[PBE+D3(BJ)] Cd₂AsPTe₆ in No. 8, [010] axis strained uniaxially by -0.75%: volume = 30 Å³ per atom
[DFT (PBEsol)] GeSi2 in P-3m1, +1% biaxial strain in the (0001) plane: volume = 21 Å³ per atom
[DFT (PBEsol)] Sn₃Ag₇Au₂ in No. 38: volume = 19 Å³ per atom
[rev-vdW-DF2] TaC in P63/mmc: volume = 13 Å³ per atom [measured: TaC (Fm-3m): volume = 11.04 Å³/atom (diffraction)]